Crystal, Space group, Functional, ΔHf [eV per atom], observed
BaSnSeS2, Pnma, HSE06+D3, -1.34, -
Ni11V2O16, Cm, r2SCAN+U, -1.47, -
PdV4O9, P4/n, r2SCAN+U, -1.99, -
K3Ba4AgHf4Ta4O24, P-43m, r2SCAN, -3.21, -
(SF3)(BF4) (trifluorosulfonium tetrafluoroborate), P2_13, r2SCAN+rVV10, -2.35, (SF3)(BF4) (phase not stated): formation enthalpy -2025 kJ/mol (298 K)
Cs3BaBiZrTe3, P21/c, r2SCAN, -1.20, -
Li2SiS3, Cmc2_1, r2SCAN, -1.21, -
ordered AgTa0.5Nb0.5O3, R3, HSE06, -2.01, -
K2NiO2, Pa-3, r2SCAN+U, -1.19, -
SrSi2 (strontium disilicide), P6/mmm, r2SCAN, -0.36, "SrSi2 (I41/amd): formation enthalpy -120.9 kJ/mol (298 K, Knudsen effusion mass spectrometry and weight loss)"
In11S16, P-4m2, r2SCAN, -0.75, -
SiTe, Cmc21, r2SCAN+D4, -0.03, -